At the Stillinger-Weber (force field) level, ordered Cd0.25Zn0.75S (P-43m) (lattice fixed to that of CdZn3Se4) shows a GH of 32.67 GPa, an isotropic Young's modulus in the Voigt–Reuss–Hill (VRH) scheme of 81.35 GPa, a c11 of 88.60 GPa, a c12 of 35.46 GPa and a c44 of 37.51 GPa. According to PET-OMat-S+D3(BJ) (machine-learned potential), vacancy-ordered double perovskite rubidium hexabromostannate (Fm-3m) (lattice fixed to that of K2SnBr6) has a GH of 7.75 GPa, an isotropic Young's modulus in the Voigt–Reuss–Hill (VRH) scheme of 20.16 GPa, a c11 of 23.15 GPa, a c12 of 13.70 GPa, a c44 of 10.79 GPa and a VRH Poisson's ratio of 0.301. Experiment gives unstrained Rb2SnBr6 (Fm-3m) a C11 of 19 GPa (Brillouin scattering / ultrasonics), a C12 of 10.4 GPa (Brillouin scattering / ultrasonics) and a C44 of 8.4 GPa (Brillouin scattering / ultrasonics). According to SevenNet-l3i5 (machine-learned potential), ordered Ga0.25Al0.75P0.5Sb0.5 (P-4m2) has a GH of 28.36 GPa, an isotropic Young's modulus in the Voigt–Reuss–Hill (VRH) scheme of 73.35 GPa, a c11 of 101.5 GPa, a c12 of 31.43 GPa, a c13 of 45.49 GPa and a c33 of 83.96 GPa. According to GFN1-xTB (tight binding), AlAs3Ga2 (Cm) has a GH of 27.78 GPa, an isotropic Young's modulus in the Voigt–Reuss–Hill (VRH) scheme of 71.94 GPa, a maximum zone-centre vibrational frequency of the computational cell of 320.6 1/cm and a ΔE relative to the Imm2 configuration of 2.591 meV/atom.